DFT results

Compound  Space group  Case  expt.  Theory  Remark  Result
alpha-Sr2VO4  -  (100) plane strained biaxially by -1%  -  HSE06  doubtful: the cells may be in different spin or electronic states, so their differences needn't come from the stated change  maximum local spin moment 0.945 Bohr magnetons
rhombohedral barium nickel oxide Ba3NiO4  R-3c  (0001) plane strained biaxially by +1%  -  vdW-DF  -  maximum local spin moment 1.260 Bohr magnetons
Co3Al2Se6  R3  spins parallel  -  r²SCAN  -  maximum local spin moment 2.392 Bohr magnetons
tetragonal SrMnBi2 intermetallic  I-4m2  at 1.5 GPa  SrMnBi2 (I4/mmm): ordered moment = 3.75 μB (for Mn, at 10 K, by neutron diffraction, on a single crystal)  GGA-PBEsol  -  maximum local spin moment 3.664 Bohr magnetons
rhombohedral lanthanum iridium oxide La6IrO12  R-3  -  -  HSE06  doubtful: the run may have ended in a false, metastable or unconverged electronic or spin state  maximum local spin moment 0.619 Bohr magnetons; median photon energy hν for optical transitions 6.485 eV
orthorhombic HfZrMoTiO8  P222  uniaxially strained by +0.8% along [010]  -  mTASK  -  maximum local spin moment 1.774 Bohr magnetons
cubic manganese hafnium fluoride MnHfF6  Fm-3m  UUDD spin arrangement  -  HSE06  -  maximum local spin moment 4.667 Bohr magnetons; relative total energy (ferromagnetic start = 0) -1.085 meV per Mn atom
monoclinic CsCrSb2S7  C2  ↑↑↓ spin order  -  PBEsol+U  -  maximum local spin moment 2.878 Bohr magnetons; total energy with respect to the solution started from parallel spins 0.450 meV per Cr atom
orthorhombic francium potassium manganese fluoride FrKMnF5  Pmmm  strained +5.4% in shear between [001] and [100]  -  r²SCAN  -  maximum local spin moment 3.408 Bohr magnetons; ΔE vs. the undeformed cell 2.821 meV atom⁻¹; shear stress 0.856 GPa
cubic manganese titanium fluoride MnTiF6  Fm-3m  (111) plane strained biaxially by -1.5%  -  DD-r2SCANH  -  maximum local spin moment 4.678 Bohr magnetons
cubic lanthanum iron aluminum selenide La2FeAlSe6  Fm-3m  -  -  GGA-PBEsol  doubtful  maximum local spin moment 2.006 Bohr magnetons
orthorhombic SrCuO2  -  -  -  HSE06  -  maximum local spin moment 0.747 Bohr magnetons
rhombohedral Ba4TiSn2RuO12  R-3m  -  -  HSE06  -  maximum local spin moment 1.553 Bohr magnetons
cubic potassium ruthenium iodide K2RuI6  Fm-3m  -  -  HSE06  -  maximum local spin moment 1.606 Bohr magnetons
hexagonal TaNbCo4 intermetallic  P6_3mc  FM ordering  -  GGA-PBEsol  doubtful  maximum local spin moment 0.178 Bohr magnetons
molysite (FeCl3)  -  -  ordered moment = 4.3 μB (for Fe, 4.2 K, neutron diffraction)  HSEsol  not the ground state  maximum local spin moment 4.081 Bohr magnetons
orthorhombic Mn2HfTeO8  Cmmm  FM ordering  -  r²SCAN  doubtful: it relaxed to a cell whose proportions differ from the given one's by over 8%  maximum local spin moment 3.754 Bohr magnetons
monoclinic manganese tantalum niobium oxide Mn2TaNbO8  P2  -  -  r²SCAN  -  maximum local spin moment 3.690 Bohr magnetons; median photon energy hν for optical transitions 4.674 eV
orthorhombic titanium vanadium oxide TiVO4  Cmmm  -  -  HSE06  -  maximum local spin moment 0.939 Bohr magnetons
MnC18N5H16O4  P-1  +4.5% uniaxial strain along [001]  -  LDA+U  -  maximum local spin moment 3.722 Bohr magnetons
tetragonal NpCu4Al8 intermetallic  I4/mmm  (001) plane strained biaxially by +1.5%  -  GGA-PBEsol  doubtful: the result may have an error that comes from the set-up or the analysis  maximum local spin moment 3.661 Bohr magnetons
rhombohedral cesium osmium fluoride CsOsF6  R-3m  -  -  HSE06  -  maximum local spin moment 2.353 Bohr magnetons
BaCoSeSO8  Cm  spins parallel  -  LDA  -  maximum local spin moment 2.497 Bohr magnetons
Pb2CoTeO6  R-3  +3.6% uniaxial strain along [0001]  unstrained Pb2CoTeO6 (monoclinic ordered double perovskite, P21/c): ordered moment = 2.43 μB (for Co, 5 K, neutron powder diffraction)  GGA-PBEsol  -  maximum local spin moment 2.540 Bohr magnetons; ΔE vs. the undeformed cell 8.147 meV atom⁻¹; uniaxial stress (+ tensile, − compressive) 5.829 GPa
Co7Sn  Fm-3m  -  -  r2SCAN+SOC  -  maximum local spin moment 1.873 Bohr magnetons; maximum magnitude of the site-projected orbital moment 0.074 Bohr magnetons
tetragonal lanthanum iron oxide LaFeO3  P4/mbm  -  LaFeO3 (orthorhombic perovskite, Pnma): ordered moment = 4.6 μB (for Fe)  PBEsol+U  -  maximum local spin moment 4.086 Bohr magnetons
rhombohedral YMn3Al3GaO12  R-3  magnetic configuration: parallel  -  SCAN+rVV10  -  maximum local spin moment 3.731 Bohr magnetons
triclinic FeVSb2O8F2  P-1  -  -  WC  -  maximum local spin moment 2.749 Bohr magnetons
BaFe2P4O14  C2/c  -  -  PBEsol+SOC  not the ground state  maximum local spin moment 4.086 Bohr magnetons; maximum magnitude of the site-projected orbital moment 0.018 Bohr magnetons
orthorhombic calcium nickel fluoride CaNiF5  Immm  -  -  r²SCAN  -  maximum local spin moment 0.791 Bohr magnetons
monoclinic cesium iridium sulfide Cs4IrS4  C2/m  -  -  optB88-vdW  not the ground state  maximum local spin moment 1.366 Bohr magnetons
tetragonal sodium praseodymium ruthenium hydride NaPrRuH6  P4/nmm  -  -  r²SCAN  -  maximum local spin moment 1.896 Bohr magnetons